{"formula": "CdPbAs2", "sg": "I-42d", "case": "neutral As vacancy, 32-atom cell, from the pure elements", "xc": "DFT-LDA", "remark": "doubtful: it includes the strain energy of another functional's geometry", "E_form [eV]": 0.96}
{"formula": "Ca4GeTe4S", "sg": "I4", "xc": "r2SCAN meta-GGA", "formation energy from the elements [eV/atom]": -1.58}
{"formula": "Cd2ZnWO6", "sg": "P21/c", "xc": "DFT (PBEsol)", "bulk modulus [GPa]": 166}
{"formula": "Bi2AsS2 (010) surface", "sg": "#12", "case": "8.1 Å thick layer", "xc": "r2SCAN meta-GGA", "γ_surf [J m⁻²]": 0.57}
{"formula": "Ag2HgGeSSe3 (010) surface", "sg": "#8", "case": "12.4 Å thick layer", "xc": "HSE06 hybrid DFT", "calculated E_gap [eV]": 1.53}
{"formula": "HfTi2C2", "sg": "R-3m", "case": "(11-20) surface, 4.7 Å film", "xc": "SOGGA", "average DOS within approximately ±0.2 eV of the Fermi level [states/eV per atom]": 0.793}
{"formula": "TiSnS2Se2", "sg": "#164", "xc": "DFT-LDA", "calculated HOMO-LUMO energy gap ΔE_HL [eV]": 0.040}
{"formula": "VGaO2", "sg": "R-3m", "case": "(11-20) surface, 5.5 Å film", "xc": "DFT (PBEsol)", "γ_surf [J m⁻²]": 1.12}
{"formula": "Lu4PdAuCu2", "sg": "#6", "xc": "vdW-DF-C09", "calculated E_gap [eV]": 0.00}
{"formula": "Fe2AlB2", "sg": "Cmmm", "xc": "DFT (PBEsol)", "average DOS within approximately ±0.4 eV of the Fermi level [states/eV per atom]": 0.496, "near-E_F spin polarization [%]": -5.81, "highest spin magnetic moment among all atomic sites [Bohr magnetons]": 1.208, "observed": "ordered moment 1.22 μB (for Fe, 5 K, SQUID saturation magnetization per Fe atom)"}
{"formula": "CdHgSSe (11-20) surface", "sg": "#156", "case": "6.3 Å thick layer", "xc": "DFT (PBEsol)", "E_vac − E_VBM [eV]": 5.79}
{"formula": "LaMnAl3", "sg": "#221", "xc": "PET-OMat-S (machine-learned potential)", "bulk modulus [GPa]": 84}
{"formula": "LaInZnTe3", "sg": "#11", "xc": "r2SCAN meta-GGA", "lowest Γ-point phonon frequency excluding acoustic modes (imaginary reported as negative) [cm^-1]": 28.79}
{"formula": "orthorhombic SiAs2", "case": "free-standing 2D crystal, N = 3 layers", "xc": "PET-OMat-S+D3(BJ) (machine-learned potential)", "energy of cleavage [J m⁻²]": 0.41}
{"formula": "KSrBr3", "sg": "#63", "xc": "HSE06 hybrid DFT", "lattice parameter a [Å]": 4.463, "b-axis length [Å]": 14.66, "c lattice constant [Å]": 11.12, "mass density [g/cm³]": 3.345, "average nearest-neighbor distance [Å]": 3.097, "smallest interatomic separation [Å]": 3.036}
{"formula": "YTaGe", "sg": "#139", "case": "neutral Ge-on-Ta antisite, 30-atom simulation cell", "xc": "r2SCAN meta-GGA", "average DOS within approximately ±0.4 eV of the Fermi level [states/eV per atom]": 0.741}
{"formula": "In3GaSe3S", "sg": "#26", "case": "free-standing 2D crystal, number of layers: 1", "xc": "r²SCAN+D3(BJ)", "formation energy from the elements [eV/atom]": -0.62}
{"formula": "RuAgO3", "sg": "#47", "case": "neutral H in an interstitial position, 30-atom cell, chemical potentials of the pure elements", "xc": "DFT-LDA", "remark": "doubtful: it includes the strain energy of another functional's geometry", "E_form [eV]": -0.53}
{"formula": "CrNi2", "sg": "#139", "xc": "r2SCAN meta-GGA", "lattice parameter a [Å]": 2.437, "c lattice constant [Å]": 10.72}
{"formula": "LiLuTe2", "sg": "#164", "case": "neutral H in an interstitial position, 36-atom simulation cell", "xc": "PBEsol+D3(BJ)", "calculated widest gap in the density of states around E_F [eV]": 1.136, "calculated HOMO-LUMO energy gap ΔE_HL [eV]": 0.000}
{"formula": "beta′-MoO3", "case": "substitutional Y on the Mo site (site 2 of 2), 1 out of 8", "xc": "HLE17", "highest spin magnetic moment among all atomic sites [Bohr magnetons]": 0.652}
{"formula": "Rh6CoPt2", "sg": "C2/m", "xc": "DFT (PBEsol)", "lowest Γ-point phonon frequency excluding acoustic modes (imaginary reported as negative) [cm^-1]": 121.3}
{"formula": "Ga4N2PAs", "sg": "#8", "case": "neutral N-on-P antisite, 32-atom cell, chemical potentials of the pure elements", "xc": "r²SCAN+SOC", "remark": "doubtful: it includes the strain energy of another functional's geometry", "E_form [eV]": -0.04}
{"formula": "Cs3RbRhO4", "sg": "#8", "xc": "HSE06 hybrid DFT", "formation energy from the elements [eV/atom]": -1.13}